First-principles data

CsPbSb (R3m); DFT-r2SCAN; E_form: -0.4 eV per atom
ZrTiAg (#129); MACE-MPA-0 (machine-learned potential); elastic tensor component C44: 49.01 GPa; Poisson's ratio (Voigt–Reuss–Hill average): 0.343; longitudinal sound speed in the polycrystalline material: 4.484 km/s; transverse elastic wave velocity in the polycrystal: 2.193 km/s; Debye temperature from elastic constants: 273.3 K
Cd3PbSTe3 (#156); DFT-HSE06; average electron effective mass: 0.29 mₑ
Mg3BeSTe3 (#160); TM; computed minimum vertical band gap: 2.025 eV
Ta3W6NbNi2 (#71); rVV10 (remark: doubtful: it includes the strain energy of another functional's geometry); E_form: 0.1 eV per atom
Nb3Mo3Al2 (#25); TM; density of states within about 0.2 eV of the Fermi energy: 0.957 states/eV per atom
Ag7Cu (#69); DFT-r2SCAN (remark: without LO-TO splitting); highest-frequency Γ mode without LO–TO splitting: 175 1/cm
MoTa2VC2 (Pm); DFT-PBEsol; E_form: -0.5 eV per atom
Tl3VO4 (thallium(I) orthovanadate) (#44), +0.75% uniaxial strain parallel to [100]; evGW@r2SCAN (remark: doubtful: the step to a band edge, which was taken from another method's bands, may not hold here); computed Eg: 3.9 eV
Nb2Pb (#139); DFT-r2SCAN; density of states within about 0.2 eV of the Fermi energy: 0.410 states/eV per atom; mean magnitude of the group velocity on the Fermi surface: 4.515 10⁵ m/s
HfSSe (#156), P = 1.5 GPa; rVV10; computed minimum vertical band gap: 0.955 eV
NaMgBN2 (#119); MVS; average electron effective mass: 0.47 mₑ
ZrNbW2Ge2 (#99); DFT-r2SCAN; ρ0λ along c: 20.73 10⁻¹⁶ Ω m²
ordered Hf0.5Zr0.5O2 (#31); AM05; computed minimum vertical band gap: 3.020 eV
ordered In0.25Al0.75P (#25), using the InAl3As4 cell parameters; HISS; computed Eg: 2.6 eV
Ba2RuTaO6 (#225); DFT (LDA); computed Eg: 0.0 eV
ordered TiS1.5Se0.5 (#164); optB88-vdW; computed Eg: 0.0 eV
ordered K0.75Rb0.25F2 (#71); r2SCAN+D3(BJ)-ATM (remark: doubtful: the average over energy may be far from the value at the Fermi level itself, and can even change the other way); density of states within about 0.4 eV of the Fermi energy: 0.881 states/eV per atom
LiHfPtAl (#216), using the LiHfPtIn cell parameters; GW (G0W0@HSE06); computed minimum vertical band gap: 2.355 eV
CsInBr2 (#166), biaxial ε∥ = +2.25%, (0001) plane; DFT-HSE06; computed minimum vertical band gap: 3.766 eV; strain-induced change in total energy: 1.975 meV atom⁻¹; average in-plane stress (tensile positive): 0.323 GPa
Lu2SiO5 (lutetium monosilicate) (#141), using the Sc2SiO5 cell parameters; HISS+SOC; computed Eg: 5.5 eV; vs expt.: unstrained Lu2SiO5 (C2/c): optical gap = 6.6 eV (8 K)
Na3CuCl4 (#121); SOGGA11-X; computed minimum vertical band gap: 5.474 eV
TaMo7 (P4/mmm); DFT-r2SCAN (remark: without LO-TO splitting); highest-frequency Γ mode without LO–TO splitting: 264 1/cm
Ba3As2P4N8O6 (P-1); DFT-r2SCAN; static relative permittivity: 11